Simulation summary

crystal	symmetry	case	experimental value	functional	mean atomic volume [Å³ per atom]
SnSiO4	F-43m	-	-	r²SCAN	22.3
trigonal EuCdZnP2	#156	(11-20) in-plane biaxial strain of +3%	-	GGA-PBEsol	21.4
trigonal Ge5Si3	#156	(0001) in-plane biaxial strain of +1.2%	-	GGA-PBEsol	22.2
monoclinic MgZnTe2	#8	-	-	PBE+D3	31.2
AuAlTe2	P-3m1	-	-	optB88-vdW	25.7
monoclinic Cd3ZnTe4	#8	(001) in-plane biaxial strain of -1.5%	-	r²SCAN	33.0
monoclinic Ga3AlAs2Sb2	#8	-	-	GGA-PBE	26.8
cubic Cd4Se3S	#221	-	-	GGA-PBEsol	21.8
monoclinic GaAlN2	#6	(100) in-plane biaxial strain of -1.5%	-	PET-OMat-S+D3(BJ) (machine-learned potential)	8.7
orthorhombic V2O5	#65	-	V2O5 (Pmmn): volume = 12.65 Å³/atom (diffraction)	GGA-PBEsol	11.4
trigonal NbMoS3Se	#156	[1-100] axis strained uniaxially by -0.5%	-	GFN1-xTB (tight binding)	17.2
rhombohedral CdZn3S3Se	#160	[0001] axis strained uniaxially by -1%	-	PET-OMat-S (machine-learned potential)	22.3